First-principles data

Sn2Ge5Si (R3m), -1% biaxial strain in the (0001) plane by DFT (LDA) => density of states within about 0.2 eV of the Fermi level 0.147 states/eV per atom
MoReS4 (Cm, monoclinic) by DFT-PBE (remark: doubtful: it includes the strain energy of another functional's geometry) => energy of formation -0.60 eV per atom
Sc3GaO6 (R3, rhombohedral), (11-20)-plane biaxial strain: +1.5% by DFT-PBEsol (remark: doubtful) => mean electron mass 1.69 electron masses
α-Sn, at 6 GPa by RPBE => volume 33.3 Å³ per atom [experiment: Sn (Fd-3m) at ambient pressure: volume = 34.19 Å³/atom (diffraction)]
SnS2 (Fd-3m, cubic), +1% uniaxial strain parallel to [110] by HSEsol => calculated smallest direct gap 2.056 eV [experiment: unstrained SnS2 (CdI2 type, P-3m1): smallest direct gap = 2.88 eV (single crystal, forbidden direct transitions, optical absorption)]
PbO, 2D form by DFT-PBEsol => ionization potential 4.87 eV
Cd3S2Te (P3m1, trigonal) by DFT (LDA) (remark: doubtful) => elastic constant C44 13.67 GPa, Poisson's ratio (Hill average) 0.392, longitudinal speed of sound in a polycrystal 3.736 km/s, transverse speed of sound in a polycrystal 1.577 km/s, elastic Debye temperature 177.3 K
Sm3NiHg10 (Pmmm, orthorhombic) by DFT-PBE => lattice constant a 3.625 Å, lattice constant b 4.926 Å, lattice constant c 19.00 Å
B1 ZnO, relaxed from the rocksalt structure by MACE-MPA-0 (machine-learned potential) => energy of formation -1.43 eV per atom [experiment: ZnO (P63mc): formation enthalpy = -348.28 kJ/mol (298.15 K)]
W2MoO9 (Cmmm, orthorhombic) by PET-MAD-S 1.6 (machine-learned potential) => volume 14.9 Å³ per atom
Nb6CoCu (Pm-3) by DFT (LDA) => density of states within about 0.2 eV of the Fermi level 0.940 states/eV per atom
NaLaZr2O6 (Fm-3m, cubic) by r²SCAN+D3(BJ)-ATM => volume 13.9 Å³ per atom